DFT results

According to HSE, AuInAt4 (I-4) has a calculated smallest direct gap of 1.675 eV.
According to r2SCAN+SOC, V2W (I4/mmm) has a density of states within about 0.2 eV of the Fermi level of 1.159 states/eV per atom and a mean Fermi velocity of 4.007 10⁵ m/s.
At the RS-DDH+SOC level, RbZnSb (P63/mmc) shows a calculated band gap of 0.91 eV.
According to GGA-PBEsol, Ca6SnO8 (Fm-3m) (at 4.5 GPa) has a volume of 13.7 Å³ per atom.
According to LDA, BaYAgSe3 (Cmcm) has a calculated band gap of 1.05 eV.
According to GGA-PBEsol, Ba4ClF7 (Pm) has a static dielectric constant of 12.0.
According to GGA-PBEsol, Rb4Li4Te3Se (I4mm) has an electron effective mass of 0.24 electron masses.
At the GGA-PBEsol level, Hg4SeTe3 (R3m) shows an elastic constant C44 of 12.10 GPa, a Poisson's ratio (Hill average) of 0.356, a longitudinal speed of sound in a polycrystal of 2.798 km/s, a transverse speed of sound in a polycrystal of 1.321 km/s and an elastic Debye temperature of 137.9 K.
According to PET-OMAD-S (machine-learned potential), PbGe3 (I-42d) (on the lattice of SnGe3) has a lowest optical phonon at the zone centre (negative if imaginary) of 30.26 cm⁻¹.
At the optB88-vdW level, In3AlAs2Bi2 (P3m1) (on the lattice of In3AlAs2Sb2) shows a density of states within about 0.2 eV of the Fermi level of 0.133 states/eV per atom.
At the LDA level, BaCaIr2N2 (P-4m2) shows a formation energy of -0.77 eV per atom.
At the HSE level, Sc2InAlN4 (Pm) shows a calculated band gap of 2.90 eV.
According to GGA-PBEsol, ZnTiO3 (Cmc2_1) (remark: without LO-TO splitting) has a highest zone-center phonon of 760 cm⁻¹.
According to LDA, rock-salt GaTe (Fm-3m) (remark: without LO-TO splitting) has a highest zone-center phonon of 92 cm⁻¹. When GaTe (monoclinic layered, C2/m) is measured, the highest zone-centre phonon is 283 cm⁻¹ (single crystal, 300 K, micro-Raman).
At the r²SCAN level, As2STeSe (P2/m) shows an electron effective mass of 0.13 electron masses.
According to rev-vdW-DF2, Cs4GaBr5 (I4) (remark: doubtful) has a hole mass (harmonic mean over directions) of 3.203 m_e.
At the BLYP level, MnAu2Ga (Fm-3m) (-1.2% uniaxial strain along [110]) shows a density of states within about 0.2 eV of the Fermi level of 0.424 states/eV per atom, a mean Fermi velocity of 7.659 10⁵ m/s, a spin polarisation near the Fermi level of -19.33 % and a largest spin moment on one atom of 3.973 μB.
At the r²SCAN level, Ba5PbSr2Ta4O18 (P-6) shows an electron effective mass of 2.34 electron masses.
According to GGA-PBEsol, InAl2P2N (I-4m2) has a hole mass (harmonic mean over directions) of 0.186 m_e, a shear modulus (Hill average) of 44.06 GPa, a Young's modulus (Hill average) of 114.9 GPa, an elastic constant C11 of 177.6 GPa and an elastic constant C12 of 68.75 GPa.
According to HSE, Nb6Cd3Ag (Amm2) has a volume of 18.8 Å³ per atom.
At the AM05 level, VRu (P4/nmm) shows a density of states within about 0.2 eV of the Fermi level of 0.835 states/eV per atom and a mean Fermi velocity of 3.686 10⁵ m/s.
At the r²SCAN level, MoCo2 (Cmcm) shows a density of states within about 0.2 eV of the Fermi level of 1.023 states/eV per atom.
At the r2SCAN+SOC level, CdHg4S2Se3 (Imm2) (remark: doubtful: it includes the strain energy of another functional's geometry) shows a formation energy of -0.36 eV per atom.
At the r²SCAN level, Cd2SiGeP4 (I-4) shows a longitudinal speed of sound in a polycrystal of 5.590 km/s, a transverse speed of sound in a polycrystal of 3.100 km/s and an elastic Debye temperature of 367.8 K.